How well do first-principles methods describe TlCuPSe3 (P21/c)?

### Volume
| source | value | notes |
|---|---|---|
| r2SCAN+rVV10 | 24.63 Å³/atom | calculated |
| r2SCAN | 25.65 Å³/atom | calculated |
| expt. | 24.70 Å³/atom | 175 K, diffraction |